Calculated properties

Formula; Symmetry; Theory; Remark; Result; expt.
tetragonal Ti4IrAg; P4/mmm; r²SCAN; -; "elastic tensor component C11 274 GPa; elastic tensor component C12 80.1 GPa; elastic tensor component C13 118 GPa; elastic tensor component C33 173 GPa; elastic tensor component C44 93.9 GPa; elastic tensor component C66 67.6 GPa"; -
hexagonal Ca3PdAl3Si2; P-62m; r²SCAN; -; enthalpy of formation -0.62 eV/atom; -
RbCoRhSe3; P21/m; HSE; -; calculated smallest direct gap 1.96 eV; -
trigonal Ba2MnPtO6; P-3m1; HSE; -; "calculated smallest direct gap 3.57 eV; calculated Eg (with SOC) 3.46 eV"; -
TiAl3C3; P63/mmc; r²SCAN; metallic, and in good metals electrons carry most of the heat; "Pugh ratio (K/G) 1.32; longitudinal sound velocity vL 10.4 km/s; shear sound velocity 6.39 km/s; Debye sound velocity vD 7.05 km/s; Debye characteristic temperature 946 K; minimum phonon thermal conductivity 2.6 W/mK"; -
monoclinic C2H4N6O2; C2/c; r2SCAN+rVV10; -; volume 9.5 Å3/atom; volume 9.95 Å³/atom (150 K, diffraction)
orthorhombic Y2ScZr; Amm2; r²SCAN; -; "nearest-neighbour Sc–Zr distance 3.01 Å; nearest-neighbour Y–Sc distance 3.33 Å; nearest-neighbour Y–Zr distance 3.38 Å"; -
rhombohedral Rb4GeBr6; R-3c; r2SCAN+rVV10; -; enthalpy of formation -1.63 eV/atom; -
monoclinic Cs2Tl3F5; C2/m; r²SCAN; -; "zz component of the Cs electric-field-gradient tensor in its principal axis system 1.14 ×10²¹ V/m²; asymmetry parameter η of the Cs EFG tensor 0.17; unsigned quadrupole coupling constant (QCC) of Cs 0.094 MHz; highest NQR transition frequency for Cs 0.020 MHz"; -
triclinic K3Cu2HP4O14; P-1; r²SCAN; -; me* 22.00 m₀; -
orthorhombic Y12Co5Al; Immm; r²SCAN; -; "fractional change in magnetic moment per fractional change in volume 2.01; bulk modulus of elasticity 55.4 GPa"; -
KCaSbI6; P312; r2SCAN+rVV10; -; "energy above the convex hull 33 meV/atom; cohesive energy Ec 2.76 eV/atom; D_calc 4.04 g/cm³; ΔEf with SOC -1.113 eV/atom"; -
spiroffite (Mn2Te3O8); -; r2SCAN+U; -; "average QTAIM charge of Mn 1.58 e; average QTAIM charge of Te 2.35 e; average QTAIM charge of O -1.28 e"; -
hexagonal Sc3AuGa5; P-62m; r²SCAN; -; maximum ρλ over the transport axes 27.6 ×10⁻¹⁶ Ω m²; -
cubic Nb6CoAl; Pm-3; r²SCAN; -; "saturation magnetization 0.093 T; spin polarization of the density of states at the Fermi level 34 %"; -
YPd2GeSi; P4/nmm; r²SCAN; -; "abs. cross section per particle volume (small sphere in water, 400–700 nm) 26 μm²/μm³; abs. cross section per particle volume (small sphere in water, 700–1350 nm) 5.7 μm²/μm³"; -